DFT results

| crystal | space group | case | method | remark | result | experimental value |
|---|---|---|---|---|---|---|
| ordered W0.5Mo0.5N | P3m1 | - | revTPSS | - | D(E) averaged from about 0.4 eV below to about 0.4 eV above E_F 0.381 states/eV per atom | - |
| In2GaSb2Bi(010) surface | Imm2 | 4.6 Å thin film | DFT-PBEsol | - | E_vac − E_CBM 3.99 eV | - |
| tetradymite-type Sb2SeTe2 | - | 2D sheet, 2-layer-thick film | DFT-HSE06 | - | theoretical bandgap 0.60 eV | bulk Sb2SeTe2 (R-3m): band gap 0.34 eV (296 K, optical transmission) |
| TiGeSi | C2/c | (001) surface, 4.3 Å film | DFT-PBEsol | - | surface energy σ 1.79 J/m2 | - |
| InGa3Se4 | P21/m | - | r²SCAN+D3(BJ) | - | average spacing between neighboring layers 8.170 Å | - |
| TaPb2FeO6 | Fm-3m | - | DFT-r2SCAN | - | maximum local spin moment 4.152 μ_B | TaPb2FeO6 (alloy, R3m): ordered moment 3.08 μB (for Fe, 10 K, neutron powder diffraction) |
| rock-salt AgCl | Fm-3m | Cu substituting for Ag, 1 in 16 | DFT (LDA) | - | unit cell dimension a 5.342 Å; ⟨d⟩ from the doped site to its 6 NNs 2.575 Å; volumetric strain based on volume per atom -0.654 % | - |
| L12 Pt3Ti(111) surface | Pm-3m | 13.5 Å thin film | DFT-PBE | - | D(E) averaged from about 0.2 eV below to about 0.2 eV above E_F 0.404 states/eV per atom | - |
| rock-salt lead sulfide(001) surface | - | 14.6 Å thin film | HSE06@PBE | - | E_vac − E_CBM 3.33 eV | PbS (Fm-3m): electron affinity 4.6 eV (300 K) |
| diamond cubic silicon | - | - | DFT-PBE | - | bulk modulus 89 GPa | bulk modulus 98 GPa (isothermal) |
| CoNiB2(001) surface | P2_1/m | 10.7 Å thin film | PET-OMat-S (machine-learned potential) | - | surface energy σ 2.10 J/m2 | - |
| Cd4BeSe2Te3(010) surface | Cm | 8.6 Å thin film | LAK | - | ionisation energy 5.77 eV | - |
| CdPbSeTe | R3m | - | DFT-PBEsol | - | bulk modulus 56 GPa | - |
| lead metagermanate | R3c | neutral lead vacancy defect, pure-element reservoirs, 30-atom supercell | PET-OMat-S (machine-learned potential) | - | E_f 3.51 eV | - |
| Cd2MgPAs | P3m1 | neutral cadmium vacancy defect (next to 3 As, 3 Cd and 1 P), 30-atom host supercell | WC | - | maximum local spin moment 0.002 μ_B | - |
| magnesium oxide | Fm-3m | zinc-for-magnesium substitution, 1/27 substitution | DFT-r2SCAN | - | unit cell dimension a 4.198 Å; ⟨d⟩ from the doped site to its 6 NNs 2.127 Å; volumetric strain based on volume per atom 0.239 % | - |
| In2Al3As5 | Imm2 | (100) surface, 4.1 Å film | PBE0@PBE | - | theoretical minimum direct energy gap 3.079 eV | - |
| β-gallium oxide(100) surface | - | 17.9 Å thin film | DFT (LDA) | - | surface energy σ 0.87 J/m2 | - |
| molybdenum diarsenide | I4/mmm | neutral boron in an interstitial position, arsenic-rich, 27 atoms/cell | PBE+D3(BJ) | - | E_f 3.83 eV | - |
| CoFe | Cmmm | (010) surface, 8.0 Å film | DFT-PBEsol | - | mean nearest-neighbour (NN) spacing 2.379 Å; slab thickness d between the centres of the outermost atoms 6.092 Å; minimum nearest-neighbour distance 2.342 Å | - |
| Sn4SeS7 | P3m1 | - | r²SCAN+D3(BJ) | - | enthalpy of formation -0.58 eV/atom | - |
| MoW2NbS8 | P3m1 | neutral sulfur vacancy defect (site 7 of 8), 36-atom host supercell | PBE+D3(BJ) | - | D(E) averaged from about 0.4 eV below to about 0.4 eV above E_F 0.204 states/eV per atom | - |
| Ni3Pd | - | thin (110)-oriented layer, approx. thickness: 8 Å, orientation: {111} (parent cubic basis) | DFT-PBEsol | - | unit cell dimension a 4.336 Å; lattice parameter b 5.139 Å; mean nearest-neighbour (NN) spacing 2.440 Å; z_max − z_min of the atomic positions 6.417 Å | - |
| SnPbS2 | - | 2D sheet | PW91 | doubtful | ionisation energy 3.92 eV | - |